RuIr7 (space group Fm-3m)
functional: PET-OMat-S (machine-learned potential)
mean atomic volume: 14.4 Å^3/atom

Ta3Rh5 (space group Cmmm), +2.4% biaxial strain in the (010) plane
functional: PET-OMat-S (machine-learned potential)
mean atomic volume: 15.7 Å^3/atom

LiLa2TaO6 (space group P21/c)
functional: PET-OMAD-S+D3(BJ) (machine-learned potential)
mean atomic volume: 12.7 Å^3/atom

monoclinic ordered Hf₀.₇₅Zr₀.₂₅O₂ (space group Cm)
functional: DFT-PBEsol
mean atomic volume: 9.7 Å^3/atom

cubic VBiO₃ (vanadium bismuth oxide) (space group Pm-3m)
functional: AM05
remark: not the ground state; doubtful
mean atomic volume: 11.4 Å^3/atom

rhombohedral SrAsH (space group R3m)
functional: r²SCAN-L
mean atomic volume: 22.2 Å^3/atom

tetragonal Zr₂HgAl intermetallic (space group P4/mmm)
functional: DFT-PBEsol
mean atomic volume: 19.5 Å^3/atom

tetragonal Ni₆CoSi₇ (nickel cobalt silicide) (space group P4/mmm), -1% equibiaxial strain in (100)
functional: DFT-r2SCAN
mean atomic volume: 10.8 Å^3/atom

cubic PdIn₂ intermetallic (space group Fm-3m)
functional: OFR2
mean atomic volume: 21.4 Å^3/atom

hexagonal ZrWN₂ (zirconium tungsten nitride) (space group P-6), -2% equibiaxial strain in (0001)
functional: MACE-MPA-0 (machine-learned potential)
mean atomic volume: 11.4 Å^3/atom

orthorhombic WAlO₄ (tungsten aluminum oxide) (space group Imm2)
functional: PET-MAD-S 1.6 (machine-learned potential)
mean atomic volume: 10.1 Å^3/atom
experiment: WAlO4 (C2/m): volume = 9.78 Å³/atom (diffraction)

trigonal HfSbTe₄ (space group P-3m1), 0% unlike-species pairs, C2/m ordering
functional: r²SCAN+D3(BJ)
mean atomic volume: 32.0 Å^3/atom